Simulation summary

Calculations on SrCaTe2 [P4/mmm] with PET-OMat-S (machine-learned potential) yield an E_form of -1.68 eV/atom.
With DFT (LDA), we obtain for Sc4TiO4 [I4/m] (remark: doubtful: it includes the strain energy of another functional's geometry) an E_form of -2.94 eV/atom.
Calculations on ZrMoNi2Ge4 [P4mm] with DFT-HSE06 yield an E_form of -0.40 eV/atom.
Calculations on BaAuGe3 [I4mm] with DFT-PBEsol yield an E_form of -0.53 eV/atom.
With r2SCAN+rVV10, we obtain for Cu5In [P-62m] an E_form of 0.01 eV/atom.
Calculations on Ag2HfZn3 [P4/mmm] with DFT (LDA) yield an E_form of -0.17 eV/atom.
Calculations on LaTlSSe [P-6m2] with r2SCAN+rVV10 yield an E_form of -1.71 eV/atom.
Calculations on HfAu5Al [P4/mmm] with DFT (LDA) yield an E_form of -0.35 eV/atom.
With MACE-MPA-0 (machine-learned potential), we obtain for LaZn3Al [I4mm] an E_form of -0.39 eV/atom.
With r2SCAN+D3(BJ)-ATM, we obtain for B7NAs6 [R3] an E_form of -0.08 eV/atom.
With RPA@r2SCAN, we obtain for BP [R-3m] an E_form of -0.41 eV/atom. In experiments on BP (F-43m), the formation enthalpy is -115.5 kJ/mol (298 K, fluorine combustion calorimetry).
With DFT-HSE06, we obtain for Pd2CoAu [P4/mmm] an E_form of -0.23 eV/atom.